{"compound": "InNi2Co2U", "space_group": "No. 44", "method": "DFT-PBEsol", "ρ_calc [g/cm^3]": 11.99, "mean nearest-neighbour distance [Å]": 2.541, "lattice parameter a [Å]": 4.798, "b-axis length [Å]": 4.924, "c [Å]": 6.895, "⟨d⟩ from the In site to its 16 NNs [Å]": 2.883}
{"compound": "PdNb", "space_group": "No. 123", "method": "DFT-r2SCAN", "remark": "doubtful: two programs disagree under PBEsol", "power reflection coefficient at 589 nm [%]": 69.31, "refractive index n (λ = 589 nm)": 2.185, "k at 589 nm": 4.281, "refractive index n (λ = 193 nm)": 1.440, "k at 193 nm": 2.461}
{"compound": "TeSe2", "space_group": "P41212", "method": "SCAN", "photon energy at which the absorption coefficient reaches 10 μm⁻¹ [eV]": 1.323, "power reflection coefficient at 589 nm [%]": 51.76, "refractive index n (λ = 589 nm)": 4.979, "k at 589 nm": 2.353, "refractive index n (λ = 193 nm)": 1.161, "k at 193 nm": 1.142}
{"compound": "NiSn2F6", "space_group": "No. 147", "system": "ferromagnetic", "method": "DFT-r2SCAN", "orientationally averaged effective hole mass (harmonic average) [mₑ]": 2.982, "highest spin magnetic moment among all atomic sites [μ_B]": 1.748}
{"compound": "InCu2BSe4", "space_group": "No. 5", "method": "DFT-PBEsol", "remark": "doubtful: it relaxed to a cell whose proportions differ from the given one's by over 8%", "photon energy at which the absorption coefficient reaches 10 μm⁻¹ [eV]": 1.628, "power reflection coefficient at 589 nm [%]": 38.01, "refractive index n (λ = 589 nm)": 3.410, "k at 589 nm": 1.599, "refractive index n (λ = 193 nm)": 1.978, "k at 193 nm": 2.065}
{"compound": "L10 iron platinum", "method": "RPA@PBEsol", "remark": "doubtful: it includes the strain energy of another functional's geometry", "ΔHf [eV atom⁻¹]": -0.4, "expt.": "formation enthalpy -45.9 kJ/mol (give or take 0.02)"}
{"compound": "InSb (indium antimonide)", "space_group": "No. 194", "system": "1 GPa", "method": "DFT-PBEsol", "average volume per atom [A^3/atom]": 27, "expt.": "InSb (F-43m) at ambient pressure: volume 33.98 Å³/atom (diffraction)"}
{"compound": "SrP6", "space_group": "Pm-3m", "method": "WC", "average volume per atom [A^3/atom]": 26}
{"compound": "Al4Ni2CoFeIr4Zr4", "space_group": "No. 121", "system": "+4.5% isotropic strain within the (001) plane", "method": "SevenNet-l3i5 (machine-learned potential)", "total energy per atom referenced to zero strain [meV/atom]": 1.884, "average in-plane normal stress (+ tensile, − compressive) [GPa]": 0.243}
{"compound": "MgAg2Sr2O2Se2", "space_group": "No. 139", "method": "DFT-PBEsol", "average volume per atom [A^3/atom]": 18}
{"compound": "ordered NaGaSe0.5Te1.5", "space_group": "No. 42", "method": "DFT-PBEsol", "ΔHf [eV atom⁻¹]": -0.6}
{"compound": "CsAgO2", "space_group": "Pmmm", "method": "GW (G0W0 from r2SCAN)", "theoretical Eg (direct) [eV]": 2.857}
{"compound": "Ga2Al4AsSb5", "space_group": "P3m1", "method": "DFT-r2SCAN", "electron band mass [mₑ]": 0.09}
{"compound": "In2CoNi2Pd", "space_group": "No. 65", "method": "MS0", "magnetic moment [Bohr magnetons per atom]": 0.5}
{"compound": "BiI", "space_group": "F-43m", "method": "LDA (VWN)", "density of electronic states g(E) within roughly 0.2 eV on either side of the Fermi level [states/eV per atom]": 1.177, "average Fermi velocity [10⁵ m/s]": 3.586}
{"compound": "ordered Mg2SnS0.5Te2.5", "space_group": "No. 156", "method": "DFT-HSE06", "ΔHf [eV atom⁻¹]": -0.8}